In the lab, MoS2 (R3m) at ambient pressure shows a volume of 17.73 Å³/atom (diffraction). We ran PET-OMat-S+D3(BJ) (machine-learned potential) on rhombohedral molybdenum disulfide (pressurized to 2 GPa) and found that its volume is 16.7 A^3/atom.
We ran DFT-LDA on PbBrI in R3m and found that its theoretical band-gap energy is 2.21 eV.
We ran GGA-PBEsol on Ni2PdTiSi4 in Pm (+1.8% shear deformation between [001] and [010]) and found that its average nearest-neighbor distance is 2.379 Å, its minimum first-shell coordination distance d_min of Ni is 2.330 Å and its maximum first-shell Ni–neighbour separation r_max is 2.964 Å.
We ran GFN1-xTB (tight binding) on a 2D form of ordered MoSe0.5S1.5 (+1.6% equibiaxial in-plane strain) (remark: without LO-TO splitting) and found that its highest optical phonon frequency at Γ is 385 cm⁻¹.
When Ti2LaLiO6 in Pmm2 is calculated with DFT-LDA (remark: doubtful), the directional harmonic mean hole mass ⟨1/m_h*⟩⁻¹ is 1.523 m₀.
As measured, La2Ti2O7 (P21) has a volume of 12.65 Å³/atom (diffraction). When La2Ti2O7 in Cmc21 is calculated with PET-OMat-S (machine-learned potential), the volume is 13.0 A^3/atom.
We ran SevenNet-0 (machine-learned potential) on ZrHfY4O10 in Amm2 and found that its compression modulus is 141 GPa.
We ran SevenNet-l3i5 (machine-learned potential) on V3WO8 in P2/m (remark: doubtful: it relaxed to a cell whose proportions differ from the given one's by over 8%; without LO-TO splitting) and found that its highest optical phonon frequency at Γ is 751 cm⁻¹.
When SnSiO4 in R-3m is calculated with SevenNet-l3i5+D3(BJ) (machine-learned potential), the volume is 22.1 A^3/atom.
When BiMn2ScO6 in R3 (-2.4% biaxial strain in the (0001) plane) is calculated with HSE06 hybrid DFT, the net magnetization is 0.80 Bohr magnetons per atom.
When Al2Ir in P4/mmm is calculated with DFT-LDA, the N(E) within ~0.2 eV of E_F is 0.332 states/eV per atom and the avg. Fermi velocity v_F is 8.305 10⁵ m/s.
We ran PET-OMat-S (machine-learned potential) on TiHfSi3Ge in Cm (remark: without LO-TO splitting) and found that its highest optical phonon frequency at Γ is 412 cm⁻¹.